Crystal & Symmetry & System & Method & Remark & Result & experiment \\
\hline
HfZr$_4$C$_2$N$_3$ & Cm & -1.6% biaxial strain in the (001) plane & DFT-PBE & - & longest C–X distance (X = first-shell neighbor) 2.330 angstrom; lattice strain perpendicular to the (001) planes 0.867 % & - \\
Ba$_2$ZrTaO$_6$ & P4/mmm & +1% uniaxial strain along [100] & DFT-PBE & - & c 8.357 angstrom; density ρ 7.282 g/cm³; ⟨d$_{NN}$⟩ 2.244 angstrom; shortest O–X distance (X in the first shell) 2.027 angstrom; longest O–X distance (X = first-shell neighbor) 2.152 angstrom; average strain perpendicular to the loading direction -0.217 % & - \\
InS & - & sheet & DFT-r2SCAN & - & IP 6.61 eV & - \\
NbTiS$_4$ & - & sheet & RPBE & - & max. atomic spin moment m$_s$ 0.327 μ_B & - \\
V & Im-3m & - & DFT-PBE & - & volume 13.5 Å³/atom & volume = 13.85 Å³/atom (diffraction) \\
CdZn3Se3Te & Pmm2 & +3.6% shear strain between [010] and [100] & PBE0@PBE & - & calculated direct gap E$_g$,dir 2.282 eV & - \\
beta-Sb$_2$Te$_3$ & - & - & PET-OMat-S+D3(BJ) (machine-learned potential) & - & volume 31.0 Å³/atom & Sb2Te3 (R-3m): volume = 31.24 Å³/atom (diffraction) \\
V3MoO6 & R3 & - & DFT-r2SCAN & doubtful & volume 10.3 Å³/atom & - \\